LiTaF6 (lithium hexafluorotantalate) (space group P42/mcm, #132) by PBEsol → direction-averaged hole mass mh (harmonic mean) 3.656 mₑ, shear modulus (VRH average) 9.16 GPa, Hill-averaged Young's modulus 25.06 GPa, elastic tensor component C11 72.71 GPa, elastic tensor component C12 14.31 GPa
Bi2O2Se (bismuth oxyselenide) (space group I4/mmm, #139), +1.5% [100] uniaxial strain by PBEsol (remark: doubtful: the gap is so narrow that the bands may be inverted) → direction-averaged hole mass mh (harmonic mean) 0.463 mₑ [observed: unstrained Bi2O2Se (I4/mmm): hole mass = 2.41 m_e (single crystal, longitudinal, ARPES)]
MnTiF6 (manganese hexafluorotitanate) (space group Fm-3m, #225), -1.5% biaxial strain parallel to (111) by PBEsol → maximum site-projected spin moment 4.513 Bohr magnetons, spin-orbit-induced magnetic anisotropy energy (positive for an easy axis) 0.000 meV atom⁻¹, magnetocrystalline anisotropy energy per unit volume (positive values favor an easy axis) 0.003 MJ/m³, strain energy 1.842 meV atom⁻¹, average of the two in-plane principal stresses (tension taken as positive) -1.070 GPa
InCrGaF6 (space group C2, #5) by HSE06 → volume 17.2 A^3/atom
ZrTaNbMoS8 (space group Cm, #8) by r²SCAN+D3(BJ) → E_form -1.25 eV/atom
CdBiI (space group P21/m, #11) by r²SCAN+D3(BJ) → direction-averaged hole mass mh (harmonic mean) 0.525 mₑ, shear modulus (VRH average) 9.52 GPa, Hill-averaged Young's modulus 24.25 GPa, ν (Hill average) 0.274
Pb2RuTaO6 (space group P4/mmm), at 15 GPa by HSEsol → maximum site-projected spin moment 0.764 Bohr magnetons
Ti2InN (space group P63/mmc, #194), +1.5% biaxial strain parallel to (0001) by r2SCAN → a-axis length 3.119 Å, unit-cell parameter c 13.85 Å, crystal density 6.391 g/cc, mean distance to the closest neighbouring atom 2.323 Å, minimum first-shell coordination distance d_min of Ti 2.104 Å, maximum first-shell Ti–neighbour separation r_max 2.104 Å [observed: unstrained Ti2InN (P63/mmc): a = 3.074, c = 13.975 Å (powder XRD), density = 6.54 g/cm³ (theoretical density from lattice parameters)]
BaPtO3 (space group P6322) by LDA → direction-averaged hole mass mh (harmonic mean) 1.921 mₑ
CaIn2Te4 (space group I422, #97) by HSE06 → volume 34.2 A^3/atom
Ag3BiGa2Se6 (space group I-4), on the lattice of Ag3InGa2Se6 by HSE06 → mean distance to the closest neighbouring atom 2.489 Å, mean Bi-site bond distance (CN = 4) 2.790 Å
AuAg3 (space group Pmm2) by r2SCAN → computed electronic band gap 0.00 eV
SrBa2PbTe4 (space group P2/m) by LDA (remark: doubtful: it includes the strain energy of another functional's geometry) → E_form -1.41 eV/atom
CoPt5 (space group P4/mmm, #123), at the lattice parameters of CoAu5 by PBEsol (remark: doubtful) → spin-orbit-induced magnetic anisotropy energy (positive for an easy axis) -0.005 meV atom⁻¹, magnetocrystalline anisotropy energy per unit volume (positive values favor an easy axis) -0.051 MJ/m³
MnS2 (manganese disulfide) (space group P-3m1, #164) by vdW-DF-cx → E_form -0.78 eV/atom [observed: MnS2 (hauerite, Pa-3): formation enthalpy = -223.8 kJ/mol (298 K)]
CaCoF6 (space group R-3m, #166) by r2SCAN → volume 11.7 A^3/atom